## fluorite-type SrCl2 (Fm-3m)
RPBE results
atomic volume: 30.9 A^3/atom
experimental value: volume 28.23 Å³/atom (diffraction)

## Cr3C2 (Pnma)
BEEF-vdW results
atomic volume: 8.8 A^3/atom
experimental value: volume 8.98 Å³/atom (diffraction)

## palmierite-type Ba$_3$V$_2$O$_8$
PBE0 results
remark: the highest of several in any direction
LO phonon frequency at Γ: 962 cm⁻¹

## Cr$_5$B$_3$ (#140)
DFT-LDA results
atomic volume: 8.7 A^3/atom
experimental value: volume 9.91 Å³/atom (diffraction)

## A15 V$_3$Ge
OFR2 results
spin contribution to the V magnetic moment: 0.05 μB

## Ba$_5$(BO$_3$)$_3$F (#62)
HSE06+D3 results
atomic volume: 15.7 A^3/atom
experimental value: volume 16.12 Å³/atom (293 K, diffraction)

## SnF$_4$ (#139)
r2SCAN meta-GGA results
atomic volume: 13.0 A^3/atom
experimental value: volume 13.01 Å³/atom (diffraction)

## K$_3$CdB$_5$O$_{10}$ (#14)
DFT (PBE) results
remark: it relaxed far from the starting structure
cell parameter a: 7.782 Å
cell length b: 19.613 Å
cell length c: 8.568 Å
angle between the a and c axes: 119.41 °